Computed values

When GeSi<sub>5</sub> (P3m1, trigonal) is calculated with LDA, the volume is 20.1 Å³ per atom. When SnGe<sub>4</sub>Si (C2, monoclinic) is calculated with revPBE, the volume is 23.2 Å³ per atom. We ran PBE+D3(BJ) on CdSSe<sub>4</sub> (Pmn2<sub>1</sub>, orthorhombic) (-1.6% uniaxial strain parallel to [100]) and found that its volume is 30.8 Å³ per atom. When ordered ZnS<sub>0.5</sub>Se<sub>0.5</sub> (P3m1, trigonal) is calculated with Stillinger-Weber (force field), the volume is 21.3 Å³ per atom. We ran PBEsol on YSc<sub>3</sub>AlN<sub>5</sub> (Imm2, orthorhombic) and found that its volume is 11.3 Å³ per atom. We ran PET-MAD-S 1.6+D3(BJ) (machine-learned potential) on tungsten disulfide (WS<sub>2</sub>) (P6<sub>3</sub>/mmc, hexagonal) and found that its volume is 18.0 Å³ per atom. In the lab, WS2 (P63/mmc) shows a volume of 17.68 Å³/atom (diffraction). We ran EAM (force field) on WMo<sub>2</sub> (P-3m1, trigonal) (under biaxial strain of -1% in the (0001) plane) and found that its volume is 15.6 Å³ per atom. When Ge<sub>2</sub>Sn<sub>9</sub>C (P3m1, trigonal) is calculated with PET-MAD-S 1.6 (machine-learned potential), the volume is 30.6 Å³ per atom.